Compound  Space group  Functional  Theoretical energy gap [eV]  measured
tetragonal KGaS<sub>2</sub>  #122  HSE06 hybrid DFT  3.71  -
monoclinic Sc<sub>2</sub>Sn<sub>3</sub>I<sub>8</sub>Br<sub>4</sub>  #12  r²SCAN+rVV10  1.31  -
orthorhombic ClF<sub>3</sub>  #44  HSE06 hybrid DFT  4.26  -
KInSe2  I-42d  r²SCAN+rVV10  1.78  KInSe2 (C2/c): band gap 2.71 eV (film, UV/visible spectroscopy)